Calculated properties

HSE06 predicts that pyrite-type PdN2 has a computed largest energy gap near the Fermi level of 0.905 eV and a computed ε(lowest unoccupied) − ε(highest occupied) of 0.905 eV.
r²SCAN predicts that the (110) surface of Fe5Co3PdNi (space group P4mm) (5.7 Å film) has a near-Fermi-level density of states (DOS, window half-width ≈ 0.2 eV) of 0.458 states/eV per atom, a spin polarization near the Fermi level of -61.88 % and a largest on-site spin moment of 3.292 μ_B.
SG4 gives RbLiWO4 (space group I-4) a one-third of the trace of the high-frequency dielectric tensor of 2.463, a zero-frequency electronic refractive index (directional average) of 1.570 and a refractive index difference n_e − n_o of 0.000.
HSE06 predicts that a (001)-oriented tetragonal NbYO4 surface (space group No. 88) (10.9 Å film) has a computed bandgap energy of 5.38 eV. Experiment gives NbYO4 (C2/c) an optical gap of 4.4 eV (at an unstated temperature, from Tauc plots of transmittance, on a single crystal).
GGA-PBEsol predicts that Co2Pt6Cu5Ni3 (space group C2) (remark: doubtful: it relaxed to a cell whose proportions differ from the given one's by over 8%) has a cell volume per atom of 12.6 Å^3/atom.
GGA-PBEsol predicts that ordered K2.5Li0.5Sb0.5As0.5 (space group No. 160) has an E_form of -0.39 eV/atom.
GGA-PBEsol predicts that the (10-10) facet of Au-Cu-In-Sn compound Au2Cu3InSn6 (space group No. 164) (3.7 Å film) has an E_vac − E_F of 4.43 eV.
GGA-PBEsol gives ordered BaCaSnAs0.5P1.5 (space group No. 8) (remark: doubtful) an electron effective mass of 0.29 m0.
GGA-PBEsol gives the (100) facet of Ag-Al compound Ag3Al (space group No. 12) (4.0 Å film) (remark: doubtful: the cells may differ in a second way, such as a distortion that only some of them made, so their differences needn't come from the stated change) a near-Fermi-level density of states (DOS, window half-width ≈ 0.2 eV) of 0.289 states/eV per atom.
GGA-PBEsol predicts that the (10-10) surface of Al3AsSb2 (space group P63mc) (7.3 Å film) has an electron affinity χ of 4.07 eV.
GGA-PBEsol gives F incorporated on the O sublattice (site 3 of 4) in Cu2SO5 (space group No. 12) (1 in 20) a near-Fermi-level density of states (DOS, window half-width ≈ 0.4 eV) of 0.316 states/eV per atom, a spin polarization near the Fermi level of -29.28 %, a total spin moment per cell of 3.004 μ_B and a largest on-site spin moment of 0.510 μ_B.
r2SCAN+D3(BJ) gives a neutral Se vacancy defect (site 1 of 3) in ordered HfSe1.5Te0.5 (space group No. 12) (24-atom cell) an average outward displacement of the defect's nearest neighbors of 0.044 Å and a maximum host-atom displacement of 0.059 Å.
TASK gives Rh incorporated on the Sn sublattice in rutile SnO2 (space group No. 136) (1 in 16) a total spin moment per cell of 1 μ_B and a largest on-site spin moment of 0.679 μ_B.
HSE06 gives a neutral O vacancy defect (1-fold site) in TiNa2GeO5 (space group No. 129) (36-atom cell, from the pure elements) a defect formation energy of 5.80 eV.
r2SCAN+SOC predicts that ZrNbSb (zirconium niobium antimonide) (space group No. 69) has a near-Fermi-level density of states (DOS, window half-width ≈ 0.4 eV) of 0.504 states/eV per atom.
BEEF-vdW gives a (11-20)-oriented TaZr2SiC4 surface (space group No. 156) (8.5 Å film) a computed bandgap energy of 0.00 eV.